Computed values

According to rVV10, LiH4PCO3 (P21/c, no. 14) (uniaxial strain ε = -1.2% along [010]) has a calculated direct gap E_g,dir of 5.702 eV. In experiments on GaS (3-layer polytype, R-3m), the band gap is 2.55 eV (film, room-temperature photoluminescence). According to r2SCAN+D3(BJ), GaS (R-3m, no. 166) (biaxial ε_∥ = +1%, (10-10) plane) has a calculated direct gap E_g,dir of 2.064 eV. At the r2SCAN+D3(BJ) level, InAl3Se4 (P63mc) (on the lattice of InAl3Te4) shows a calculated direct gap E_g,dir of 0.987 eV. According to QSGW, BiCa2O6Sc (Fm-3m, no. 225) has a calculated direct gap E_g,dir of 5.523 eV. According to r2SCAN, HgSe2Zn (P-4m2, no. 115) has a calculated direct gap E_g,dir of 0.275 eV. According to LDA, Al5InP6 (C222, no. 21) has a calculated direct gap E_g,dir of 1.577 eV. At the HSE06 level, MgHg3Se4 (C2/m) shows a calculated direct gap E_g,dir of 1.240 eV. At the B1WC level, Cs3KRb2Se6 (Imm2) shows a calculated direct gap E_g,dir of 2.574 eV. At the HSE06 level, Ag3Cs2KO6 (C2/m, no. 12) (at the lattice parameters of KRb2Ag3O6) shows a calculated direct gap E_g,dir of 2.466 eV. At the mBJ level, PtS6Zr2 (P-31m, no. 162) (biaxial ε_∥ = +2%, (0001) plane) shows a calculated direct gap E_g,dir of 1.894 eV. At the HSE12 level, BBrH5P (Cmc21, no. 36) shows a calculated direct gap E_g,dir of 6.580 eV and an optical transition energy (median) of 10.50 eV. At the PBE0 level, OP2Yb4 (I4/mmm, no. 139) (remark: 4f levels left out) shows a calculated direct gap E_g,dir of 2.556 eV and an optical transition energy (median) of 5.997 eV. At the DD-r2SCANH level, PbGeBr4 (C2/m) shows a calculated direct gap E_g,dir of 3.667 eV. At the evGW@r2SCAN level, C10H12N2 (Cc) shows a calculated direct gap E_g,dir of 5.790 eV. According to r2SCAN, AlO6ScZn3 (R3m, no. 160) (biaxial ε_∥ = -2.25%, (11-20) plane) has a calculated direct gap E_g,dir of 2.634 eV. In experiments on unstrained BaTiO3 (Pm-3m), the band gap is 3.41 eV (thermal gap from high-temperature equilibrium conductivity (above 600 C), conductivity minimum vs PO2). According to revTPSS, BaTiO3 (Pm-3m) (on the lattice of BaTaO3) has a calculated direct gap E_g,dir of 1.898 eV.